compound & space group & experiment & theory & cell volume per atom [Å³/atom] \\
\hline
Cl3 La2 N1 & P4_2/mcm & - & r2SCAN+rVV10 & 24.2 \\
Ag2 Au1 S2 Tl1 & P-31m & - & hybrid DFT (HSE06) & 29.3 \\
cubic antiperovskite Ca3GeO & Pm-3m & volume = 21.14 Å³/atom (diffraction) & DFT (PBE) & 21.2 \\
Ru1 Se2 & P2_1/m & Ru1 Se2 (Pa-3): volume = 17.41 Å³/atom (diffraction) & DFT (r2SCAN) & 21.5 \\
As1 S6 Sb3 & P-1 & - & r2SCAN+rVV10 & 25.5 \\
Ca2 Lu1 O6 Sb1 & R3 & - & r2SCANh & 13.0 \\
H5 Pd1 Rh2 & P3m1 & - & DFT (r2SCAN) & 7.4 \\
Al1 Co1 Cs2 O4 & C2 & - & r2SCAN+U & 17.4 \\
IrSbTe & P213 & - & r2SCAN+rVV10 & 22.1 \\
Au4 In1 Y2 Zn1 & R-3m & - & DFT (r2SCAN) & 20.3 \\
Li1 O6 V3 & R-3 & - & DFT (r2SCAN) & 9.5 \\
Cr2 O5 P1 & C2/c & - & r2SCAN+U & 10.9 \\